Calculated properties

With PBE0, we obtain for ordered Ge$_{0.5}$Si$_{0.5}$O$_{2}$ (space group Cmmm, no. 65) a calculated minimum vertical band gap of 5.314 eV.

Calculations on Ca$_{2}$MgH$_{4}$Bi$_{2}$O$_{10}$ (space group P$\bar{1}$, no. 2) with HSE06@PBE yield a calculated electronic band gap of 3.0 eV.

When InGaZnO4 (R-3m) is measured, the density is 6.1 g/cm³ (single crystal, epitaxial film, X-ray reflectivity). Calculations on InGaZnO4 (space group R3m) (+2.4% biaxial strain in the (0001) plane) with DFT (PBE) yield a lattice constant a of 3.437 Å, a lattice parameter c of 25.51 Å, a crystallographic density D$_{x}$ of 5.993 g cm⁻³, an avg. NN distance r$_{NN}$ of 2.014 Å, a minimum first-shell distance around In of 2.235 Å and a maximum distance from In to its first-shell neighbors of 2.245 Å.

With PW91, we obtain for Pd4FePt3 (space group I4/mmm) (on the lattice of Ni4FePt3) a net spin moment of 0.5 μB/atom.

With PBE+D4, we obtain for In2NP (space group P-6m2) (remark: doubtful) a mean density of states in a window of roughly ±0.2 eV centred on E$_{F}$ of 0.188 states/eV per atom.

Calculations on TiWCS (space group P$\bar{6}$m2, no. 187) with DFT (PBEsol) yield a crystallographic density D$_{x}$ of 9.283 g cm⁻³, an avg. NN distance r$_{NN}$ of 2.226 Å, a lattice constant a of 3.168 Å, a lattice parameter c of 11.36 Å and a mean distance d$_{avg}$ of the 6 nearest atoms from the C site of 2.124 Å.

With DFT (PBEsol), we obtain for RhPtAl$_{2}$ (space group P4/mmm, no. 123) a mean density of states in a window of roughly ±0.2 eV centred on E$_{F}$ of 0.403 states/eV per atom, an avg. Fermi velocity v$_{F}$ of 6.117 10⁵ m/s, a direction-averaged ω$_{p}$ of 6.411 eV, an in-plane Drude plasma frequency of 7.209 eV, a bare c-axis plasma frequency ω$_{p}$,c of 4.402 eV and a direction-averaged ρλ of 9.651 10⁻¹⁶ Ω m².

Experiment gives Te (P3221) a highest zone-centre phonon of 140 cm⁻¹ (trigonal, 300 K, Raman scattering). With r²SCAN+rVV10, we obtain for trigonal tellurium (space group P3$_{2}$21, no. 154) (remark: without LO-TO splitting) a highest Γ-point phonon frequency of 137 cm^-1.